Calculated properties

We ran r²SCAN+U on Li₂Co₂GeO₅ (space group Cc) and found that its largest local moment is 2.43 Bohr magnetons, its saturation magnetization is 0.00 T and its ferromagnetic stabilization energy relative to the lowest competing magnetic order is -26 meV per magnetic atom. When CoPdO₄ (space group P2/m) is calculated with r2SCAN, the formation energy from the elements is -0.7 eV per atom. We ran r²SCAN+rVV10 on ClO₂F₃ (space group Imm2) and found that its magnetic moment is 0.0 μB/atom. We ran r2SCAN on In₄PbBi₅ (space group R3m) (no spin) and found that its crystal density is 7.34 g cm⁻³, its cohesive energy is 2.42 eV per atom and its D(EF) is 0.13 per eV per atom. When AlB2 (space group P6/mmm) is calculated with PBE, the magnetic moment is 0.0 μB/atom. We ran r²SCAN+rVV10 on K₂OsO₂(OH)₄ (space group I4mm) and found that its mean atomic volume is 11 Å³/atom. When K2OsO2(OH)4 (I4/mmm) is measured, the volume is 11.30 Å³/atom (173 K, diffraction). When Ba₂CoTaO₆ (space group P4/mbm) is calculated with r²SCAN+U, the magnetic moment is 0.0 μB/atom. When RbVWBr₆ (space group P3) is calculated with r²SCAN+U+rVV10, the formation energy from the elements is -1.1 eV per atom. When Na2BaSn (space group Fm-3m) is calculated with r2SCAN, the mean atomic volume is 31 Å³/atom. We ran r²SCAN+rVV10 on MgCd(BF4)F3 (space group R-3) and found that its modulus of elasticity in shear is 23 GPa and its elastic modulus (E) is 55 GPa. We ran PBE on CrV₂N₃ (space group R3̄m) and found that its magnetic moment is 0.0 μB/atom. We ran r2SCAN on LaFe2Si3 (space group Cmcm) and found that its crystal density is 6.04 g cm⁻³, its cohesive energy is 5.01 eV per atom and its D(EF) is 0.547 per eV per atom. We ran r²SCAN+rVV10 on Rb₃AuGe₄ (space group Pmmn) and found that its modulus of elasticity in shear is 11 GPa and its elastic modulus (E) is 28 GPa. When LiPaO₃ (space group P6₃/mmc) is calculated with r2SCAN, the modulus of elasticity in shear is 79.6 GPa. We ran r²SCAN+rVV10 on Li3YI6 (space group R-3) and found that its crystal density is 4.44 g cm⁻³, its E_hull (compound itself excluded from the hull) is 5 meV/atom and its cohesive energy is 3.26 eV per atom. When silicon monoarsenide (space group P2/m) is calculated with HSE06, the calculated band gap Eg is 2.0 eV. When SiAs (C2/m) is measured, the band gap is 1.45 eV (powder, diffuse reflectance).